DFT results

crystal	space group	case	theory	remark	result	measured
Cd3B2Sn3C2	P-6m2	-	AM05	-	ΔE_f 0.94 eV/atom	-
BST 50/50 (BaSrTi2O6)	I4mm	+4.5% [001]/[100] shear strain	SevenNet-0 (machine-learned potential)	-	shear stress 3.476 GPa	-
ScGa3Al2N6	P3m1	-	GGA-PBE	-	m_e* 0.23 m0	-
CuSb2GaSe5	P3m1	-	r2SCAN+rVV10	-	DOS near E_F (about ±0.2 eV) 0.189 states/eV per atom	-
EuZnSn	Immm	same cell size and shape as EuZnGe	GGA-PBEsol	-	DOS near E_F (about ±0.2 eV) 1.685 states/eV per atom; spin polarization near the Fermi level 83.23 %; highest spin moment of any atom 6.507 μ_B	-
layered perovskite KLaTiO4	-	-	GGA-PBEsol	-	cell volume per atom 14.0 Å^3/atom	volume = 14.20 Å³/atom (298 K, diffraction)
Bi2S3	R-3m	+2% uniaxial strain along [11-20]	PBE+D3(BJ)	-	lattice constant c 27.14 Å; mass density 6.678 g/cm³; mean nearest-neighbor separation 2.774 Å; shortest center-to-vertex distance in the S coordination polyhedron 2.726 Å; maximum distance from S to its first-shell neighbors 2.974 Å; average transverse strain -0.676 %	unstrained Bi2S3 (bismuthinite, Pnma): density = 6.78 g/cm³
Rb2LiNi3F12	C2/m	-	PBE+U	-	net magnetic moment μ 0.06 μB per atom	-
ordered Cd0.8Zn0.2O	R-3m	biaxially strained by +0.8% in the (0001) plane	LDA	-	strain energy 1.056 meV/atom; mean in-plane stress σ_∥ (positive = tensile) 1.748 GPa	-
CuAl3	R-3m	+0.5% biaxial strain in the (11-20) plane	GGA-PBE	-	cell volume per atom 15.2 Å^3/atom	-
Li2ZnGe	F-43m	-	AM05	doubtful	DOS near E_F (about ±0.2 eV) 0.030 states/eV per atom	-
LiBiTe2	R3m	-	GGA-PBE	-	ΔE_f -0.39 eV/atom	-
AlBN2	Pmm2	at 4 GPa	GLLB-SC	-	m_e* 0.47 m0	-
ScNi5	P6/mmm	-1.6% uniaxial strain along [0001]	RPBE	-	net magnetic moment μ 0.27 μB per atom	-
Mn7Co5O16	C2	-	PBE+U	-	net magnetic moment μ 0.07 μB per atom	-
Zr2CN	P4/mmm	-	LDA	-	ΔE_f -1.59 eV/atom	-
BaCuRuAs2	I-4m2	-	GGA-PBE	-	cell volume per atom 21.7 Å^3/atom	-
YIn2AlN4	I-4m2	-	LDA	doubtful: it includes the strain energy of another functional's geometry	ΔE_f -0.78 eV/atom	-
ceria (ceric oxide)	-	-	GGA-PBE	-	calculated E_gap 1.82 eV	band gap = 3.19 eV
Hf4AgZnAl6	C2/m	+3% [010]/[100] shear strain	PBE+rVV10L	-	DOS near E_F (about ±0.4 eV) 0.560 states/eV per atom	-
cadmium dichloride (CdCl2)	R-3m	-	PET-OMat-S+D3(BJ) (machine-learned potential)	without LO-TO splitting	highest phonon wavenumber at q = 0 (without LO–TO splitting) 221 cm⁻¹	-
SiC	P63/mmc	-	revPBE	doubtful: it includes the strain energy of another functional's geometry	ΔE (vs. P63mc phase) 790.2 meV/atom	-
Li4Cu2GeSb	P-4m2	-	GGA-PBE	-	cell length a 4.322 Å; lattice constant c 6.230 Å; mass density 4.982 g/cm³; mean nearest-neighbor separation 2.626 Å; shortest center-to-vertex distance in the Ge coordination polyhedron 2.586 Å; maximum distance from Ge to its first-shell neighbors 2.591 Å	-
SnSSe	P3m1	+2.4% [1-100] uniaxial strain	PBEsol+D3	-	calculated E_gap 0.45 eV	SnSSe (alloy, P-3m1): band gap = 1.59 eV (nanostructure, diffuse reflectance)